At the PBEsol level, CaBeAsH (P3m1) shows an average volume per atom of 14.1 Å3/atom. At the MS0 level, AlGa$_3$N$_4$ (P-43m) shows a calculated band gap of 2.63 eV. As measured, Al0.25Ga0.75N (alloy, amorphous) has an optical gap of 4.1 eV (film, from transmission cutoff near 300 nm, UV-visible transmission). At the CHGNet 0.3.0 (machine-learned potential) level, zinc-blende ZnSe (F-43m) (+1.5% uniaxial strain along [110]) shows an average volume per atom of 23.8 Å3/atom. When unstrained ZnSe (F-43m) is measured, the volume is 22.55 Å³/atom (diffraction). According to HSEsol, La4Mg3Ga (R-3m) (+1.5% uniaxial strain along [1-100]) has an average volume per atom of 29.4 Å3/atom. At the PBEsol level, NbMoRuC (P-6m2) shows an intrinsic resistivity at 300 K of 35.3 μΩ-cm. At the PET-MAD-S 1.6 (machine-learned potential) level, SrMgPtGe$_2$ (I-4m2) (+1.5% biaxial strain parallel to (001)) shows a wavenumber of the lowest-lying optical phonon at the Brillouin zone centre (negative if imaginary) of 54.11 cm-1. According to GFN1-xTB (tight binding), VTi$_3$C$_4$ (Cmmm) has an average volume per atom of 9.3 Å3/atom. At the r2SCAN level, MoNi (P4/mmm) (on the lattice of MoIr) (remark: doubtful: the cells may be in different spin or electronic states, so their differences needn't come from the stated change) shows a density of states N(E) averaged over approximately E$_F$ ± 0.2 eV of 0.850 states/eV per atom, an average Fermi velocity of 4.482 10⁵ m/s, a Drude plasma energy ħω_p averaged over directions of 6.328 eV, an ab-plane unscreened plasma frequency of 6.891 eV, a free-carrier plasma energy in the c direction of 5.015 eV and a ⟨ρλ⟩ (orientational average) of 7.046 10⁻¹⁶ Ω m². According to LDA, 1T-NbSe$_2$ (applied [11-20]–[0001] shear of +3.6%) has a density of states N(E) averaged over approximately E$_F$ ± 0.2 eV of 0.641 states/eV per atom and an average Fermi velocity of 4.337 10⁵ m/s. At the r2SCAN level, MoW$_3$Ge$_8$ (Immm) shows a density of states N(E) averaged over approximately E$_F$ ± 0.4 eV of 0.218 states/eV per atom, a highest Γ-point phonon frequency of the simulation cell of 269.9 cm-1 and an alloy formation enthalpy from the I4/mmm parent compounds WGe$_2$ and MoGe$_2$ of -1.207 meV per atom. According to PBEsol, W6ZnSi (Pm-3) has an average volume per atom of 14.8 Å3/atom. According to r2SCAN-L, AgCuSi (P-6m2) has an average volume per atom of 15.0 Å3/atom. According to PBEsol, Cd8S6TeSe (Pm) has an electron effective mass m* of 0.10 m0. According to PET-OMAD-S (machine-learned potential), ZrV (P4/nmm) has an average volume per atom of 17.5 Å3/atom. According to r2SCAN, MoAs2 (Pa-3) has a net magnetic moment μ of 0.73 μB/atom. According to r2SCAN+SOC, TiFeCuIn (F-43m) (remark: not the ground state; doubtful) has a density of states N(E) averaged over approximately E$_F$ ± 0.2 eV of 0.500 states/eV per atom, a largest local spin magnetic moment μ$_{spin}$ of 2.448 Bohr magnetons and a highest atom-resolved orbital moment m$_L$ in absolute value of 0.040 Bohr magnetons.